First-principles data

MoSi2-type Au2Al (I4/mmm, no. 139), ε_biax = +0.5% in the (001) plane; DFT-PBEsol; average DOS within approximately ±0.2 eV of the Fermi level: 0.244 states/eV per atom; average band velocity magnitude at EF: 11.45 10⁵ m/s; strain energy Es: 0.376 meV per atom; avg. in-plane stress (+ = tension): 0.719 GPa
Ta3WN4 (P-6m2); DFT-HSE06; average DOS within approximately ±0.2 eV of the Fermi level: 0.247 states/eV per atom
ScCdNi4 (F-43m), -2% uniaxial strain along [001]; DFT-PBEsol; average DOS within approximately ±0.2 eV of the Fermi level: 0.682 states/eV per atom; strain energy Es: 2.891 meV per atom; longitudinal stress in uniaxial tension (+) or compression (−): -3.591 GPa
C3 N1 Ru2 Ti2 (Cmmm, no. 65), in the Ti2Nb2C3N lattice; HSE12s; average DOS within approximately ±0.2 eV of the Fermi level: 0.515 states/eV per atom
W, uniaxially strained by +1.5% along [110]; DFT-PBEsol; average DOS within approximately ±0.2 eV of the Fermi level: 0.468 states/eV per atom; average band velocity magnitude at EF: 8.153 10⁵ m/s; direction-averaged Drude plasma frequency: 7.732 eV; ρ0λ averaged over transport directions: 8.021 10⁻¹⁶ Ω m²; strain energy Es: 4.057 meV per atom; longitudinal stress in uniaxial tension (+) or compression (−): 5.529 GPa [measured: W (Im-3m): product of resistivity and mean free path 10.1 10⁻¹⁶ Ω m² (film, by Fuchs' model, Fuchs-Sondheimer fit of resistivity against thickness); unstrained W (Im-3m): plasma energy 6.41 eV (Drude fit by eye to infrared optical constants)]
C2 Ti1 V3 (P3m1, no. 156); DFT (LDA); average DOS within approximately ±0.2 eV of the Fermi level: 0.819 states/eV per atom
Ba1 Cu3 O5 Sr1 (Amm2, no. 38); r²SCAN+rVV10; average DOS within approximately ±0.2 eV of the Fermi level: 0.319 states/eV per atom
Mo1 Ti2 Zn1 (Fm-3m, no. 225); DFT-HSE06; average DOS within approximately ±0.2 eV of the Fermi level: 0.725 states/eV per atom; average band velocity magnitude at EF: 3.914 10⁵ m/s
Ga1 Mo2 Ta1 (P4/mmm, no. 123); DFT (LDA); average DOS within approximately ±0.2 eV of the Fermi level: 0.746 states/eV per atom; average band velocity magnitude at EF: 3.467 10⁵ m/s
Mg1 Si1 Zr1 (P-6m2, no. 187); OFR2; average DOS within approximately ±0.2 eV of the Fermi level: 0.342 states/eV per atom; average band velocity magnitude at EF: 4.111 10⁵ m/s
Au1 Pd2 Sc3 (P4/mmm, no. 123); HSE03; average DOS within approximately ±0.2 eV of the Fermi level: 0.540 states/eV per atom
Cu4 In1 Lu1 (F-43m, no. 216); r²SCAN+SOC; average DOS within approximately ±0.2 eV of the Fermi level: 0.102 states/eV per atom
Ba2 Pd3 (Immm, no. 71), in the Sr2Pd3 lattice; rev-vdW-DF2+U; average DOS within approximately ±0.2 eV of the Fermi level: 0.291 states/eV per atom
C2 Cu1 Ga1 Hf4 (P-6m2, no. 187); DFT-HSE06; average DOS within approximately ±0.2 eV of the Fermi level: 0.391 states/eV per atom
Nb2VW (Fm-3m); DFT-r2SCAN; average DOS within approximately ±0.2 eV of the Fermi level: 1.243 states/eV per atom; average band velocity magnitude at EF: 5.143 10⁵ m/s
Cd2 Si1 (Fm-3m, no. 225); HISS; average DOS within approximately ±0.2 eV of the Fermi level: 0.140 states/eV per atom; GH: 28.20 GPa; VRH-averaged elastic modulus E: 73.81 GPa; single-crystal elastic constant C11: 97.63 GPa; single-crystal elastic constant C12: 47.57 GPa; single-crystal elastic constant C44: 30.54 GPa
Ge1 Ni2 P1 Y1 (I4mm, no. 107), in the YRu2GeP lattice; DFT-HSE06; average DOS within approximately ±0.2 eV of the Fermi level: 0.328 states/eV per atom
As2 Mo1 (P6_3/mmc, no. 194), in the CrAs2 lattice; WC; average DOS within approximately ±0.2 eV of the Fermi level: 0.158 states/eV per atom
In1 Ir1 Pd1 Sc1 (I-4m2, no. 119); DFT-PBEsol; average DOS within approximately ±0.2 eV of the Fermi level: 0.363 states/eV per atom; average band velocity magnitude at EF: 5.912 10⁵ m/s
Au2 Cu1 In1 Ni1 (P3m1, no. 156), in the CuAu2AgIn lattice; DFT (LDA); average DOS within approximately ±0.2 eV of the Fermi level: 0.605 states/eV per atom
Ir1 Mn1 Ni1 V1 (Pmmm, no. 47), uniaxially strained by -1% along [100]; DFT-PBEsol (remark: doubtful); average DOS within approximately ±0.2 eV of the Fermi level: 0.755 states/eV per atom; average band velocity magnitude at EF: 3.414 10⁵ m/s; spin polarization P close to the Fermi level: 0.80 %; maximum local spin moment: 1.856 Bohr magnetons; strain energy Es: 0.810 meV per atom; longitudinal stress in uniaxial tension (+) or compression (−): -2.300 GPa
Cu5 Sb1 (C2/m, no. 12); DFT-PBEsol; average DOS within approximately ±0.2 eV of the Fermi level: 0.281 states/eV per atom
Ag2 Ga1 Ti3 (P4/mmm, no. 123); optB88-vdW; average DOS within approximately ±0.2 eV of the Fermi level: 1.113 states/eV per atom
Cd4 Se5 Sn1 (I4/mmm, no. 139), uniaxially strained by -2% along [110]; MS1; average DOS within approximately ±0.2 eV of the Fermi level: 0.155 states/eV per atom